DFT results

compound & symmetry & system & lab value & theory & result \\
\hline
NiAs-type IrSn & - & - & a = 3.98 Å (B8_1) & r²SCAN & length of lattice vector a 3.993 Å; lattice parameter c 5.642 Å; crystal density 13.25 g/cc; average nearest-neighbour interatomic distance 2.703 Å; average distance d_avg from Sn to the 6 nearest atoms 2.703 Å \\
AlRbS2 & Ama2 & - & - & HSE06 & length of lattice vector a 5.809 Å; lattice constant b 12.43 Å; lattice parameter c 7.183 Å; crystal density 2.262 g/cc; average nearest-neighbour interatomic distance 2.527 Å; average distance d_avg from Al to the 4 nearest atoms 2.251 Å \\
LiPd2 & Fd-3m & - & - & r²SCAN & length of lattice vector a 7.345 Å; crystal density 7.368 g/cc; average nearest-neighbour interatomic distance 2.746 Å; average distance d_avg from Pd to the 6 nearest atoms 2.597 Å \\
CoLaSr & Cmcm & - & - & r²SCAN & length of lattice vector a 4.034 Å; lattice constant b 25.13 Å; lattice parameter c 3.992 Å; crystal density 4.685 g/cc; average nearest-neighbour interatomic distance 3.051 Å; average distance d_avg from Co to the 2 nearest atoms 2.249 Å \\
Sb2SSe2 & - & sheet & - & HSE06+D3 & length of lattice vector a 3.954 Å; average nearest-neighbour interatomic distance 2.786 Å; separation of the outermost nuclei along the surface normal 6.628 Å \\
NiTe & - & ultrathin sheet, bilayer, one layer rotated by 180°, Te over deeper-lying Te & - & r²SCAN+D3(BJ) & length of lattice vector a 3.791 Å; average nearest-neighbour interatomic distance 2.467 Å; separation of the outermost nuclei along the surface normal 10.03 Å; interlayer separation d (center to center) 6.487 Å \\
Ir2Ni3 & I4/mmm & - & - & PBEsol & length of lattice vector a 2.623 Å; lattice parameter c 17.38 Å; crystal density 15.57 g/cc; average nearest-neighbour interatomic distance 2.521 Å; average distance d_avg from Ni to the 12 nearest atoms 2.561 Å \\
As2Nb & C2/m & - & a = 9.356, b = 3.382, c = 7.797 Å (powder XRD, on the paper's own axes), density = 7.41 g/cm³ (monoclinic) & r²SCAN & length of lattice vector a 9.370 Å; lattice constant b 3.416 Å; lattice parameter c 7.834 Å; crystal density 7.386 g/cc; average nearest-neighbour interatomic distance 2.608 Å; cell angle beta (conventional cell) 119.5 deg \\